Computed values

formula; symmetry; theory; net magnetization [Bohr magnetons per atom]; lab value
CoPd; No. 63; DFT-r2SCAN; 1.20; CoPd (alloy, Fm-3m): saturation moment per atom = 1.165 μB (magnetic induction)